According to GGA-PBE, Y<sub>2</sub>HfTiO<sub>7</sub> (Cm) (at p = 5 GPa) has a calculated lowest direct bandgap of 2.751 eV.
In experiments on unstrained WS2 (3R, R3m), the smallest direct gap is 2.06 eV (77 K, A exciton transition energy, exciton binding not added). At the vdW-DF-C09 level, 3R-WS2 (R3m) (-1.2% biaxial strain in the (0001) plane) shows a calculated lowest direct bandgap of 2.154 eV.
When Si (Fd-3m) is measured, the smallest direct gap is 3.5 eV (298 K, at zone centre). According to r²SCAN, 4H-Si (P63/mmc) has a calculated lowest direct bandgap of 1.621 eV.
In experiments on unstrained ZnS (zinc blende, F-43m), the band gap is 3.7 eV. According to TASK, 10H-zinc sulfide ((0001)-plane biaxial strain: +0.8%) has a calculated lowest direct bandgap of 3.756 eV.
At the GGA-PBE level, Al<sub>4</sub>Te<sub>2</sub>SeS (Pm) shows a calculated lowest direct bandgap of 1.546 eV.
According to RPBE, WMoSe<sub>2</sub>Te<sub>2</sub> (P3m1) ((0001)-plane biaxial strain: +0.75%) has a calculated lowest direct bandgap of 0.353 eV.
According to GGA-PBEsol, Sc4InN5 (C2/m) (+1.6% uniaxial strain along [001]) has a calculated lowest direct bandgap of 1.283 eV.
In experiments on unstrained SiC (3C, F-43m), the smallest direct gap is 6.0 eV (298 K). According to BLYP+D3(BJ), 15R-SiC (R3m) (+0.5% biaxial strain in the (0001) plane) has a calculated lowest direct bandgap of 3.538 eV.
At the HSE06@PBE level, HfGeO<sub>4</sub> (hafnium germanate) (Cmmm) (+1.5% [010] uniaxial strain, lateral dimensions fixed) shows a calculated lowest direct bandgap of 3.203 eV.
At the r²SCAN level, PbSrTi2O6 (Amm2) shows a calculated lowest direct bandgap of 2.955 eV.
According to HSE06, GeSi<sub>5</sub>C<sub>6</sub> (P31m) ((10-10)-plane biaxial strain: +1%) has a calculated lowest direct bandgap of 3.195 eV.
At the LDA level, InSc2N3 (P-3m1) (+0.8% biaxial strain in the (0001) plane) shows a calculated lowest direct bandgap of 2.091 eV.
At the HSE06@PBE level, InAuS3 (Cc) (-0.75% biaxial strain in the (001) plane) shows a calculated lowest direct bandgap of 2.409 eV.
At the GGA-PBE level, RbNaH<sub>2</sub>O<sub>2</sub> (Pm) ((001)-plane biaxial strain: +1%) shows a calculated lowest direct bandgap of 2.523 eV.
According to GGA-PBE, PbMgSeTe (P3m1) has a calculated lowest direct bandgap of 1.854 eV.
When unstrained AgGaSe2 (I-42d) is measured, the band gap is 1.7 eV (optical absorption edge). According to HSE06@PBE, chalcopyrite AgGaSe2 (I-42d) (-1.2% biaxial strain in the (001) plane) has a calculated lowest direct bandgap of 1.294 eV.
At the GGA-PBEsol level, a freestanding sheet of HfSnO<sub>4</sub> shows a calculated lowest direct bandgap of 3.185 eV.
In experiments on GaN (wurtzite, P63mc), the band gap is 3.4 eV (optical). According to HSE06+SOC, GaN (gallium nitride) (P6<sub>3</sub>/mmc) has a calculated lowest direct bandgap of 2.675 eV.
At the HSE06@PBE level, MoSeTe (P-6m2) ((0001)-plane biaxial strain: -1.5%) shows a calculated lowest direct bandgap of 1.373 eV.
At the GGA-PBEsol level, CaLiBi (P4/nmm) shows a calculated lowest direct bandgap of 0.724 eV.
According to HSE06@PBE, As<sub>4</sub>S<sub>4</sub>TeSe (Imm2) (uniaxial strain ∥ [100]: -1.5%) has a calculated lowest direct bandgap of 2.238 eV.
At the PW91 level, Li<sub>3</sub>N (lithium nitride) (P6/mmm) ((10-10)-plane biaxial strain: +1.5%) shows a calculated lowest direct bandgap of 1.239 eV.
At the HSE06@PBE level, SnGe<sub>3</sub>Si<sub>2</sub>N<sub>8</sub> (Pm) ((010)-plane biaxial strain: +1%) shows a calculated lowest direct bandgap of 3.129 eV.
At the GGA-PBEsol level, Hf2GeSiO8 (I-4) (at 12 GPa) shows a calculated lowest direct bandgap of 4.870 eV.